Calculated properties

Task: estimate the DFT (r2SCAN) result for TiAl2 (I41/amd).
Answer: incompressibility 118 GPa

Q: What does DFT (r2SCAN) give for the Co-Rh-Ga compound CoRhGa₂ (P4/mmm)?
A: The incompressibility is 199 GPa.

Task: estimate the DFT (r2SCAN) result for Mo5 O2 S8 (Cmcm).
Answer: incompressibility 43 GPa

Task: estimate the DFT (r2SCAN) result for Ag₂BiCu₄O₈ (silver bismuth copper oxide) (Cmmm).
Answer: incompressibility 112 GPa

Task: estimate the DFT (r2SCAN) result for TlLa4AlTiTa4O20 (P-1).
Answer: incompressibility 50 GPa

Q: What does DFT (r2SCAN) give for the Cr-Au-Al compound CrAu₄Al (Pmmm)?
A: The incompressibility is 137 GPa.

Task: estimate the DFT (r2SCAN) result for the Ni-Ga-Al compound Ni₂GaAl (P4/mmm).
Answer: incompressibility 178 GPa

Q: What does r2SCAN+rVV10 give for Ge1 K2 Mg1 S4 (Fddd)?
A: The incompressibility is 20 GPa.

Task: estimate the r2SCAN+rVV10 result for Mg4 N9 Sb2 Sc3 (C2/m).
Answer: incompressibility 185 GPa

Experimentally, NbN (hexagonal epsilon-NbN, P63/mmc) has a bulk modulus of 373.3 GPa (ceramic, 300 K, ultrasonic interferometry).
Q: What does DFT (PBEsol) give for niobium(III) nitride (P6̄2m)?
A: The incompressibility is 306 GPa.

Task: estimate the DFT (PBEsol) result for the Zr-Pt-Al compound ZrPt₅Al (C2/m).
Answer: incompressibility 234 GPa

Task: estimate the r2SCAN+rVV10 result for Ge3 Se1 Te2 (P3̄m1).
Answer: incompressibility 59 GPa